Simulation summary

Experimentally, La2O3 (C-form, Ia-3) has an optical gap of 5.6 eV (film, onset of strong absorption, UV absorption edge). Within HSE06@PBE, A-type La2O3 (biaxially strained by -2% in the (0001) plane) is found to have a calculated lowest direct bandgap of 5.817 eV.

In experiments on unstrained I3Sb (R-3), the band gap is 2.3 eV. I3Sb (P63, hexagonal) (-3.6% [11-20] uniaxial strain, lateral dimensions fixed) was studied in HSE06@PBE, where its calculated lowest direct bandgap equals 2.327 eV.

A two-dimensional crystal of tin oxide SnO (uniaxial strain of +3% parallel to the shortest primitive vector) was studied in HSE06@PBE, where its calculated lowest direct bandgap equals 4.128 eV.

the gallium scandium nitride GaSc3N4 (Pmm2, orthorhombic) (at a pressure of 4 GPa) was studied in PBEsol, where its calculated lowest direct bandgap equals 1.369 eV.

Within PBE, Al3As2Sb (Imm2, orthorhombic) ([100]–[001] shear strain: +2.25%) is found to have a calculated lowest direct bandgap of 1.148 eV.

Cd2Zn3S4Se (R3m) (-2.4% biaxial strain in the (0001) plane) was studied in SCAN, where its calculated lowest direct bandgap equals 1.097 eV.

Within r²SCANh, Hg2SeTe (P3m1, trigonal) (remark: doubtful: the k-mesh, or the interpolation on it, may be too coarse) is found to have a calculated lowest direct bandgap of 0.235 eV.

Measurements on CSi (3C, F-43m) find a smallest direct gap of 6.0 eV (298 K). 2H-CSi (P63mc, hexagonal) was studied in PBE, where its calculated lowest direct bandgap equals 3.945 eV.

Within HSE06@PBE, MoSTe (R3m, rhombohedral) (at a pressure of 4 GPa) is found to have a calculated lowest direct bandgap of 2.119 eV.

Within r²SCANh, the gallium lutetium oxide GaLuO3 (R3, rhombohedral) (at the lattice parameters of GaScO3) is found to have a calculated lowest direct bandgap of 5.275 eV.

Hf3TiO8 (I-42m) was studied in HSE06, where its calculated lowest direct bandgap equals 5.272 eV.

In the lab, BaSe (Fm-3m) shows a smallest direct gap of 3.66 eV (NaCl type, single crystal, 2 K, direct gap at X point). Within GW (G0W0@PBE), B1 BaSe is found to have a calculated lowest direct bandgap of 3.311 eV.

Within HSE06@PBE, As2S2Te (I41md) (on the lattice of Sb2S2Te) is found to have a calculated lowest direct bandgap of 2.119 eV.

BeCd2ZnSe4 (Pm) (+0.75% biaxial strain in the (100) plane) was studied in PBE0@PBE, where its calculated lowest direct bandgap equals 2.534 eV.

Within PBEsol+U, O4SiTi (P21/c, monoclinic) is found to have a calculated lowest direct bandgap of 1.950 eV.

Measurements on GeO2 (rutile, P42/mnm) find a band gap of 4.6 eV. α-cristobalite GeO2 (P41212, tetragonal) was studied in PW91, where its calculated lowest direct bandgap equals 3.475 eV.

Within PBE0@PBE, YAH (AlO3Y) is found to have a calculated lowest direct bandgap of 6.477 eV.

Measurements on unstrained FO2Ta (perovskite-type with empty A site, Pm-3m) find a band gap of 4.1 eV (powder, diffuse reflectance). Within SCAN, FO2Ta (P42/mmc, tetragonal) (under biaxial strain of +3% in the (001) plane, other dimensions fixed) is found to have a calculated lowest direct bandgap of 2.600 eV.

Within HSE06, the yttrium scandium gallium nitride YScGa2N4 (Cm, monoclinic) (at a pressure of 3 GPa) is found to have a calculated lowest direct bandgap of 2.465 eV.

Measurements on TlPbI3 (Cmcm) find a band gap of 2.3 eV. the thallium lead iodide TlPbI3 (Pm-3m, cubic) was studied in GW (G0W0@PBE), where its calculated lowest direct bandgap equals 1.946 eV.

InGaPAs (Pmm2) (-1.2% uniaxial strain along [010]) was studied in PBE0, where its calculated lowest direct bandgap equals 1.603 eV.

Within PW91+U, Li4O10Si2TiZr (P4mm, tetragonal) (biaxially strained by -1.2% in the (001) plane) is found to have a calculated lowest direct bandgap of 4.137 eV.

the bismuth aluminum oxide BiAlO3 (R3m, rhombohedral) was studied in HSE06@PBE, where its calculated lowest direct bandgap equals 4.085 eV.

the mercury zinc sulfide HgZn3S4 (P3m1, trigonal) (biaxially strained by -1.5% in the (0001) plane) was studied in r2SCAN, where its calculated lowest direct bandgap equals 1.054 eV.

Within GW (G0W0@PBE), GeHfO4 (P-4m2, tetragonal) is found to have a calculated lowest direct bandgap of 2.099 eV.

Al2SbAs (R3m) (-2.4% biaxial strain in the (0001) plane) was studied in GW (G0W0@PBE), where its calculated lowest direct bandgap equals 1.344 eV.

Within r2SCAN, the tin platinum sulfide SnPtS4 (C2/m, monoclinic) is found to have a calculated lowest direct bandgap of 1.572 eV.

the cadmium mercury zinc selenide Cd5HgZn2Se8 (P3m1, trigonal) was studied in HSE06@PBE, where its calculated lowest direct bandgap equals 0.918 eV.

Within PBE, GeSiO4 (P21/c) (-1% uniaxial strain along [001]) is found to have a calculated lowest direct bandgap of 2.695 eV.

Experimentally, Cd2ZnSe3 (alloy, P63mc) has a band gap of 1.99 eV (295 K, photoluminescence). Within PBE0@PBE, the cadmium zinc selenide Cd2ZnSe3 (P3m1, trigonal) is found to have a calculated lowest direct bandgap of 2.087 eV.

Ge2K2Se5 (P21/m, monoclinic) ([001]–[010] shear strain: +2.25%) was studied in MS2, where its calculated lowest direct bandgap equals 2.261 eV.

HLiS (Pmc21, orthorhombic) (uniaxial strain ε = -1% along [010]) was studied in HSE06@PBE, where its calculated lowest direct bandgap equals 4.567 eV.